Calculated properties

GaAlZn3CdNa2Se8 [P1] / HSE06 hybrid DFT / cell volume per atom: 25.8 A^3/atom
Ga5AlP4As2 [P3m1], +1% uniaxial strain along [11-20] / PET-OMat-S (machine-learned potential) / cell volume per atom: 22.3 A^3/atom
Fe2Sr2OS2Cl2 [I4/mmm] / HSE06 hybrid DFT / cell volume per atom: 19.6 A^3/atom
cubic TaKO3, +1% [110] uniaxial strain / r2SCAN meta-GGA / cell volume per atom: 12.8 A^3/atom [experiment: unstrained TaKO3 (Pm-3m): volume = 12.69 Å³/atom (298 K, diffraction)]
SrBaH3Cl [C2/m] / DFT (PBEsol) / cell volume per atom: 17.9 A^3/atom
Ca2Co4B4ON [Cmmm] / BEEF-vdW / cell volume per atom: 10.5 A^3/atom
CrNiF6 [R-3] / DFT (PBEsol) / cell volume per atom: 11.4 A^3/atom
spinel Ni2GeO4, under 4 GPa pressure / DFT (PBEsol) / cell volume per atom: 9.7 A^3/atom